Q: What does G0W0+BSE give for AsF3 in Ama2?
A: The median energy of optical excitations is 10.64 eV.

Q: What does WC give for Ni4Cu3Zn in I4/mmm (-1.6% biaxial strain in the (100) plane)?
A: The calculated bandgap energy is 0.00 eV.

Q: What does rev-vdW-DF2 give for C6H8S4 in P1 (at 4 GPa)?
A: The directionally averaged hole effective mass (harmonic mean) is 2.345 m0.

Q: What does OFR2 give for Mo2RhAl in P4/mmm?
A: The formation energy from the elements is -0.16 eV per atom.

Q: What does TM give for VCr5Sn2 in P-4m2 (on the lattice of VMo5Sn2) (remark: doubtful)?
A: The near-Fermi-level density of states (DOS, window half-width ≈ 0.2 eV) is 0.967 states/eV per atom, the spin polarisation near the Fermi level is 23.45 % and the maximum local spin moment is 2.633 μB.

Q: What does GGA-PBEsol give for ordered Cs0.5K0.5CuC2 in P4/mmm?
A: The calculated minimum direct band gap is 1.708 eV.

Task: estimate the r²SCAN result for alpha-cristobalite GeO2 (+3.6% shear strain between [100] and [001]).
Answer: CBM effective mass 0.44 m0

Q: What does r²SCAN give for Ti7W6O30 in P3?
A: The calculated bandgap energy is 0.00 eV.

Task: estimate the r²SCAN result for InAl5As3P3 in P3m1.
Answer: directionally averaged hole effective mass (harmonic mean) 0.320 m0

Q: What does r²SCAN+D3(BJ) give for H2Hg2O3 in P-3m1?
A: The formation energy from the elements is -0.58 eV per atom.

Q: What does r²SCAN give for Sc8Au6ZnIn in C2/m?
A: The theoretical density is 9.069 g/cm^3, the avg. NN distance rNN is 2.867 angstrom, the lattice parameter a is 16.00 angstrom, the b-axis length is 4.795 angstrom, the c-axis lattice parameter is 8.341 angstrom and the β (conventional cell) is 99.80 deg.

Q: What does r²SCAN give for Pb2HgSn3S6 in C2/m?
A: The directionally averaged hole effective mass (harmonic mean) is 0.736 m0 and the median energy of optical excitations is 3.223 eV.

Q: What does HSE06 give for SrPb2SnTe3S in Pm (+2% uniaxial strain along [100])?
A: The maximum distance from S to its first-shell neighbors is 3.168 angstrom and the average Poisson strain is -0.615 %.

Task: estimate the optB88-vdW result for Ag3Zn2F7 in I4/mmm (at 16 GPa).
Answer: CBM effective mass 0.40 m0

Task: estimate the HSE06 result for ZrVNbSb in I4/mmm.
Answer: formation energy from the elements -0.22 eV per atom

Task: estimate the vdW-DF result for Na5H4F in R-3m (+1% biaxial strain in the (0001) plane).
Answer: CBM effective mass 0.54 m0

Task: estimate the MACE-MPA-0 (machine-learned potential) result for full-Heusler YPd2Sb.
Answer: GH 9.54 GPa, VRH Young's modulus 27.71 GPa, c11 96.82 GPa, c12 95.52 GPa, c44 28.76 GPa and Poisson's ratio νH in the Hill approximation 0.452

Q: What does r²SCAN give for Sc2In2AlN5 in R3m (R3m order with 25% unlike pairs)?
A: The E_rel (reference: R-3m ordering, 0% unlike pairs) is 10.94 meV per atom.

Task: estimate the HSE06 result for Ru3Sn4 in R-3m.
Answer: formation energy from the elements -0.18 eV per atom

Task: estimate the SevenNet-0 (machine-learned potential) result for Au4Sn2BiSb in I-4m2 (remark: without LO-TO splitting).
Answer: highest-frequency Γ mode without LO–TO splitting 112 cm⁻¹

Task: estimate the r²SCAN result for Y4Au3Zn in P4/mmm (-3% biaxial strain in the (001) plane, other dimensions held).
Answer: near-Fermi-level density of states (DOS, window half-width ≈ 0.2 eV) 0.561 states/eV per atom, E(ε) − E(0) 27.07 meV per atom and average of the two in-plane principal stresses (tension taken as positive) -6.732 GPa

Q: What does HSE06 give for Hf4N2O5 in I4cm?
A: The frequency of the lowest Γ-point optical mode (negative values denote imaginary frequencies) is 101.5 cm⁻¹.

Task: estimate the HSE06 result for LiYbSe2 in R-3m (remark: 4f levels left out).
Answer: calculated minimum direct band gap 3.874 eV, directionally averaged hole effective mass (harmonic mean) 0.628 m0, GH 29.09 GPa, VRH Young's modulus 72.10 GPa, c11 107.0 GPa and c12 27.72 GPa

Task: estimate the MN12-SX result for SrCu2SiSe4 in I222.
Answer: calculated minimum direct band gap 1.429 eV and median energy of optical excitations 6.256 eV

Task: estimate the GGA-PBEsol result for Ti2S in P6_3/mmc (on the lattice of Hf2S).
Answer: calculated bandgap energy 0.00 eV
In experiments on unstrained Ti2S (Pnnm), the band gap is 0 eV (metallic, no gap).

Task: estimate the vdW-DF3-opt2 result for MgTaRuAu in F-43m.
Answer: near-Fermi-level density of states (DOS, window half-width ≈ 0.2 eV) 0.814 states/eV per atom and Fermi-surface average of vF 3.507 10⁵ m/s

Task: estimate the GGA-PBEsol result for ZnInAsSe in R3m.
Answer: formation energy from the elements -0.38 eV per atom

Task: estimate the HSE06 result for Ba4PBiS in I4mm.
Answer: CBM effective mass 0.16 m0

Q: What does LDA (VWN) give for VCuCd2 in P4/mmm (remark: not the ground state)?
A: The near-Fermi-level density of states (DOS, window half-width ≈ 0.2 eV) is 0.910 states/eV per atom, the Fermi-surface average of vF is 2.781 10⁵ m/s, the spin polarisation near the Fermi level is -20.80 % and the maximum local spin moment is 1.502 μB.

Task: estimate the rev-vdW-DF2 result for AsS in C2/c.
Answer: formation energy from the elements -0.19 eV per atom
As measured, it has a formation enthalpy of -134.7 kJ/mol for As4S4 (298.15 K, fluorine bomb calorimetry).

Q: What does HSE06 give for ordered InTe0.25S0.75 in Pm?
A: The calculated bandgap energy is 1.70 eV.

Task: estimate the AM05 result for CdCuZn2O4 in P2/m.
Answer: near-Fermi-level density of states (DOS, window half-width ≈ 0.2 eV) 0.459 states/eV per atom